Computed values

Calculations on zinc-blende SnC with DFT (PBE) yield a volume of 16.6 A^3/atom.

Calculations on KMgAs (space group P4/nmm) (+1.5% biaxial strain in the (100) plane) with DFT (PBE) yield a volume of 28.2 A^3/atom.

With MACE-MPA-0 (machine-learned potential), we obtain for tetragonal WSiC$_{2}$ (space group I$\bar{4}$2d, No. 122) (+2% biaxial strain in the (001) plane) a volume of 11.8 A^3/atom.

With MACE-MPA-0 (machine-learned potential), we obtain for RbCaScN2 (space group P-4m2) a volume of 23.9 A^3/atom.

As measured, AgNO3 (Pbca) has a volume of 12.97 Å³/atom (diffraction). With MACE-MPA-0 (machine-learned potential), we obtain for rhombohedral AgNO$_{3}$ (space group R$\bar{3}$c, No. 167) a volume of 14.4 A^3/atom.

Calculations on rhombohedral Zn$_{2}$SnGeO$_{6}$ (space group R3, No. 146) (+3% biaxial strain in the (0001) plane) with SevenNet-0 (machine-learned potential) yield a volume of 11.2 A^3/atom.

With DFT (PBE), we obtain for monoclinic Sr$_{2}$PtPd$_{3}$As$_{4}$ (space group Cm, No. 8) (+1.2% biaxial strain in the (001) plane) a volume of 21.0 A^3/atom.

With r2SCAN meta-GGA, we obtain for orthorhombic PdNiSi$_{2}$ (space group Pmn2$_{1}$, No. 31) a volume of 13.4 A^3/atom.